Simulation summary

crystal, symmetry, case, lab value, theory, result
AlB5P6, No. 38, -, -, GFN1-xTB (tight binding), mean density of states in a window of roughly ±0.4 eV centred on EF 0.101 states/eV per atom
EuRu2Ge, No. 194, -, -, PBE+U, magnetization M 1.48 μB per atom
L12 ScAl3, Pm-3m, -1.5% biaxial strain in the (001) plane, -, DFT (PBE), volume 16.9 Å3/atom
tausonite (SrTiO3), -, "-3% uniaxial strain along [001], other dimensions held", "unstrained SrTiO3 (perovskite, Pm-3m): smallest direct gap 3.75 eV (ellipsometry)", GW (G0W0@LDA), computed smallest valence-to-conduction band gap at the same k-point 3.771 eV
WReS4, No. 187, -, -, rev-vdW-DF2, mean density of states in a window of roughly ±0.2 eV centred on EF 0.575 states/eV per atom; spin polarization near the Fermi level 12.05 %; maximum local spin moment 0.313 μB
Cd3HgZn2Se6, No. 156, -, -, SCAN, computed bandgap 0.43 eV
WMo2Si6, No. 21, +2% biaxial strain in the (010) plane, -, DFT (PBEsol), elastic strain energy 16.34 meV per atom; mean in-plane stress (negative in compression) 9.794 GPa
PbSi2N4, No. 6, -, -, PET-MAD-S 1.6 (machine-learned potential), wavenumber of the lowest-lying optical phonon at the Brillouin zone centre (negative if imaginary) 56.02 cm-1
Li2AuAgCd4, R3m, -, -, DFT (PBEsol), volume 17.6 Å3/atom
LuNi2Si2, No. 139, -1% biaxial strain in the (001) plane, -, DFT (r2SCAN), mean density of states in a window of roughly ±0.2 eV centred on EF 0.597 states/eV per atom; elastic strain energy 2.288 meV per atom; mean in-plane stress (negative in compression) -2.293 GPa
ordered GaTe0.5Se0.5, No. 164, +2.4% biaxial strain in the (0001) plane, -, PBE+D3(BJ), elastic strain energy 8.068 meV per atom; mean in-plane stress (negative in compression) 1.956 GPa
LuScN2, No. 12, -, -, DFT (PBE), "⟨dNN⟩ (Lu site, 6-fold coordination) 2.338 angstrom"
GaAl5P6, No. 8, -, -, HSE06@PBE, computed bandgap 2.56 eV
cubic perovskite CsPbF3, -, -, volume 22.12 Å³/atom (diffraction), DFT (PBE), volume 23.7 Å3/atom
YCr4B4, No. 68, -, -, DFT (PBE), maximum local spin moment 1.090 μB
BaSrTi2O6, No. 225, +3% shear strain between [110] and [001], -, DFT (PBE), average electron effective mass 0.59 m₀